First-principles data

When Li4SrS2Br2 in P4/mmm is calculated with SevenNet-0+D3(BJ) (machine-learned potential), the elastic constant C44 is 8.93 GPa.
When MgSnN2 in P3m1 is calculated with revPBE (remark: doubtful), the elastic constant C44 is 45.55 GPa, the Poisson's ratio (Hill) is 0.283, the aggregate compressional wave velocity V_P is 6.073 km s⁻¹, the polycrystalline transverse sound velocity is 3.341 km s⁻¹ and the Debye temperature derived from elastic moduli is 448.7 K.
We ran PBEsol on face-centered cubic hafnium metal and found that its elastic constant C44 is 66.35 GPa, its Poisson's ratio (Hill) is 0.310, its aggregate compressional wave velocity V_P is 3.540 km s⁻¹, its polycrystalline transverse sound velocity is 1.856 km s⁻¹ and its Debye temperature derived from elastic moduli is 222.3 K. In experiments on Hf (hcp, P63/mmc), the Poisson's ratio is 0.26 (298 K), the longitudinal speed of sound is 3671 m/s, or 3.671 km/s (293 K) and the transverse speed of sound is 2000 m/s, or 2 km/s. In experiments on Hf (phase not stated), the Debye temperature is 252 K (low temperature limit).
When NbNiSi4 in R-3m is calculated with PET-OMat-S (machine-learned potential), the elastic constant C44 is 86.47 GPa.
When diantimony trioxide in P-3m1 is calculated with AM05 (remark: doubtful: the cell is unstable against strain in DFT), the elastic constant C44 is 57.81 GPa, the Poisson's ratio (Hill) is 0.364, the aggregate compressional wave velocity V_P is 5.132 km s⁻¹, the polycrystalline transverse sound velocity is 2.374 km s⁻¹ and the Debye temperature derived from elastic moduli is 328.2 K.
When MgPbN2 in R-3m is calculated with WC, the elastic constant C44 is 82.99 GPa, the Poisson's ratio (Hill) is 0.208, the aggregate compressional wave velocity V_P is 5.566 km s⁻¹, the polycrystalline transverse sound velocity is 3.378 km s⁻¹ and the Debye temperature derived from elastic moduli is 475.4 K.
We ran MACE-MPA-0+D3(BJ) (machine-learned potential) on yttrium monoaluminate in R32 and found that its elastic constant C44 is 73.98 GPa, its Poisson's ratio (Hill) is 0.311, its aggregate compressional wave velocity V_P is 7.773 km s⁻¹, its polycrystalline transverse sound velocity is 4.074 km s⁻¹ and its Debye temperature derived from elastic moduli is 600.9 K. Experiment gives YAlO3 (Pnma) a longitudinal speed of sound of 8.13 km/s (at room temperature, from the elastic moduli and density). Experiment gives YAlO3 (perovskite structure, Pnma) a transverse speed of sound of 4.57 km/s (polycrystal).
We ran PET-OMat-S+D3(BJ) (machine-learned potential) on ordered In0.25Ga0.75Se0.75S0.25 in P3m1 and found that its elastic constant C44 is 9.24 GPa.
When NbWMo2S8 in P3m1 is calculated with GFN1-xTB (tight binding), the elastic constant C44 is 4.44 GPa and the Poisson's ratio (Hill) is 0.322.
We ran CHGNet 0.3.0 (machine-learned potential) on BaCd2P2 in P-3m1 (on the lattice of BaCd2As2) and found that its elastic constant C44 is 7.03 GPa, its Poisson's ratio (Hill) is 0.397, its aggregate compressional wave velocity V_P is 2.785 km s⁻¹, its polycrystalline transverse sound velocity is 1.150 km s⁻¹ and its Debye temperature derived from elastic moduli is 126.3 K.
We ran MACE-MPA-0 (machine-learned potential) on CaZrB4C4 in P4/m and found that its elastic constant C44 is 57.23 GPa.
We ran MACE-MPA-0+D3(BJ) (machine-learned potential) on ordered Sc0.25Ga0.5Al0.25N in P-42m and found that its elastic constant C44 is 118.8 GPa, its Poisson's ratio (Hill) is 0.300, its aggregate compressional wave velocity V_P is 7.620 km s⁻¹, its polycrystalline transverse sound velocity is 4.070 km s⁻¹ and its Debye temperature derived from elastic moduli is 594.3 K.